PET-OMAD-S (machine-learned potential) predicts that YIrAl (P-62m) has a lowest zone-center optical phonon frequency (negative if imaginary) of 72.45 cm-1.

HSE06 gives InHHfF₆ (P1) an electron effective mass of 0.80 mₑ.

WC gives LiCdSb (P63mc) a volume of 23.5 Å^3/atom.

MACE-MPA-0 (machine-learned potential) predicts that LaNiPdAs2 (I-4m2) (+1% biaxial strain in the (110) plane) has a lowest zone-center optical phonon frequency (negative if imaginary) of -37.85 cm-1.

mBEEF gives Sc₃Pd₂Au (P4/mmm) a density of states N(E) averaged over approximately EF ± 0.2 eV of 0.614 states/eV per atom.

BEEF-vdW gives PbCd₂ZnSe₄ (Pm) a volume of 30.7 Å^3/atom.

PET-OMAD-S (machine-learned potential) predicts that Ga₂AlPTe₃ (Cm) has a bulk elastic modulus of 42 GPa.

GW (G₀W₀@HSE06) gives AlScIn2N4 (Cmmm) a calculated lowest direct bandgap of 2.249 eV.

r²SCAN+D3(BJ) predicts that BTe (R-3m) has a theoretical density of 5.564 g/cm^3, a mean nearest-neighbor separation of 1.988 Å, a lattice parameter along the a axis of 3.567 Å, a unit-cell parameter c of 22.49 Å and an average nearest-neighbor distance at the 3-coordinate Te site of 2.300 Å.

HSE06 predicts that Na₂Pd₃O₄ (Immm) (+2% [001] uniaxial strain, lateral dimensions fixed) (remark: without LO-TO splitting) has a highest phonon wavenumber at q = 0 (without LO–TO splitting) of 610 cm-1.

HSE12s predicts that CaLaRu₂Sn₂ (P4mm) has a C33 of 101.1 GPa, a C44 of 21.53 GPa, a νH of 0.269, a longitudinal sound speed in the polycrystalline material of 4.182 km s⁻¹, a S-wave velocity of the polycrystalline material of 2.350 km s⁻¹ and an elastic Debye temperature θD of 268.7 K.

PBEsol predicts that CuSn (P6/mmm) has a volume of 18.8 Å^3/atom. When CuSn (P63/mmc) is measured, the volume is 19.33 Å³/atom (diffraction).